Calculations on CSi3 (P-4m2, no. 115) (at 6 GPa) with GFN1-xTB (tight binding) yield a volume of 15.4 Å³ per atom. Calculations on WC-type molybdenum mononitride with LDA yield a volume of 9.8 Å³ per atom. In experiments on MoN (P63mc), the volume is 10.01 Å³/atom (diffraction). Calculations on Ca3ZnO4 (Pm-3m, no. 221) with r2SCAN yield a volume of 12.9 Å³ per atom. Calculations on tantalum monoboride (Fm-3m, no. 225) with r2SCAN yield a volume of 12.0 Å³ per atom. Experiment gives TaB (Cmcm) a volume of 11.21 Å³/atom (diffraction).